According to G0W0 from r2SCAN, MgS8SbSc3Zn [R3m, #160] (start: r²SCAN, carriers: holes) has a single-shot GW effective mass of holes in the lightest direction of 0.35 m_e, a one-shot GW effective mass of holes in the heaviest direction of 1.56 m_e, an assured DOS mass md* for holes from G₀W₀ of 3.78 m_e, a Nv*K* (holes, G_0W_0) of 11.9 and an assured G₀W₀ valence-band complexity factor of 11.9.
According to r2SCAN, AuBa2Pt2 [Cmce, #64] has a cell volume per atom of 26.2 Å³/atom.
At the PBEsol level, γ-Bi2MoO6 shows a shear modulus of 47 GPa and a Young's modulus of elasticity of 106 GPa.
According to HSE06+D3, AgH4Li3 [Pmn2_1, #31] has a theoretical Eg (direct) of 3.59 eV, a crystallographic density Dx of 2.98 g/cm³ and an energy above the convex hull of competing phases of 83 meV per atom.
According to r2SCAN+rVV10, TlBiS4 [P4/nbm] has a cell volume per atom of 24.1 Å³/atom.
According to r2SCAN, the (100) surface plane of Mg5PdSi [P4/mmm, #123] has an electron work function of 3.44 eV.
At the r2SCAN+D4 level, TmOI [P4/nmm] shows a formation energy from the elements of -3.08 eV per atom.
At the Boltzmann equation in PET-OMat, on a structure that the potential relaxed and DFT didn't level, O2V [Pnma, #62] (temperature: 300) shows a relative coherence contribution to the lattice thermal conductivity at 300 K (BTE, machine-learned potential) of 3.95 %, a relative weight of the four-phonon channel in the scattering of phonons that carry heat, from MLIP-based Boltzmann transport at 300 K of 5.6 %, a Λ at κ_cum/κL = 0.5 (MLP-based phonon BTE, 300 K) of 37.0 nm, a κL along a at 300 K (MLIP, BTE) of 7.95 W/m·K, a b-axis lattice thermal conductivity at 300 K (machine-learned interatomic potential, phonon BTE) of 9.30 W/m·K and a lattice contribution to the c-axis thermal conductivity at 300 K from Boltzmann transport theory with a machine learning potential (MLP) of 15.74 W/m·K. When O2V (P21/c) is measured, the thermal conductivity is 3.5 W/(m K) (polycrystal, 99% dense, 295 K, laser flash).